First-principles data

When triclinic TaAs2 [P-1] is calculated with GAM, the calculated electronic band gap is 0.00 eV. We ran HISS on Sn3STe3Se2 [P1] and found that its calculated electronic band gap is 0.00 eV. When rhombohedral MgZnSSe [R3m] (at 1.5 gigapascals) is calculated with DFT-HSE06, the calculated electronic band gap is 2.82 eV. When TiSiC2 [P-4m2] (at 5 GPa) is calculated with TPSSh, the calculated electronic band gap is 1.22 eV. When tetragonal Ta2CO [P4/mmm] is calculated with DFT-r2SCAN, the calculated electronic band gap is 0.00 eV. We ran DFT-HSE06 on tetragonal HfIr2Zn [P4/mmm] and found that its calculated electronic band gap is 0.00 eV. We ran LDA (VWN) on tetragonal Ta3Cu2 [I4/mmm] and found that its calculated electronic band gap is 0.00 eV. We ran sX-LDA on CdI2-type HfSe2 (+2% strain applied along the [0001] axis) and found that its calculated electronic band gap is 0.74 eV. As measured, unstrained HfSe2 (1T octahedral layered, P-3m1) has a band gap of 1.13 eV.